First-principles data

In experiments on Sb2S3 (Pnma), the volume is 24.30 Å³/atom (diffraction). According to HSE06+D3, antimony sulfide (No. 166) has a V/N of 24.4 Å3/atom.
At the MACE-MPA-0 (machine-learned potential) level, La2Cu2Al5Ga (Amm2) shows an isotropic shear modulus μ (Hill approximation) of 51.09 GPa, a Young's modulus (Voigt–Reuss–Hill average) of 125.8 GPa, a highest zone-center phonon frequency of the computed cell of 313.4 cm^-1, a mixing enthalpy with respect to I4mm LaCuGa3 and I4mm LaCuAl3 of -19.16 meV/atom, a Poisson's ratio ν_H in the Hill approximation of 0.232 and a longitudinal acoustic velocity (polycrystalline average) of 5.333 km s⁻¹.
According to DFT (LDA), Heusler GaCo2Fe (-0.75% strain applied along the [111] axis) has a mean density of states in a window of roughly ±0.2 eV centred on E_F of 0.365 states/eV per atom, an average v_F of 4.945 10⁵ m/s, a near-E_F spin polarization of 25.50 % and a highest spin magnetic moment among all atomic sites of 2.653 μ_B.
According to GW (G0W0 from r²SCAN), B5P2AsBi2 (No. 5) has a calculated E_gap of 1.49 eV.
At the r²SCAN+D4 level, CaMg2P2O8 (P-3) shows a lowest optical-branch frequency at the BZ center (negative for an imaginary mode) of 84.40 cm^-1, a ⟨ε_∞⟩ of 2.409, a mean long-wavelength refractive index of 1.552 and a refractive index difference n_e − n_o of 0.001.
According to DFT (LDA), ZnTi2Cl4 (No. 12) (external pressure of 2 GPa) has a V/N of 19.8 Å3/atom.
At the evGW0@r²SCAN level, InAuZr (No. 216) shows a calculated E_g^dir of 1.010 eV.
According to DFT-r2SCAN, CoFBr (No. 11) (lattice fixed to that of CoFCl) has a magnetic moment of 1.00 μ_B/atom.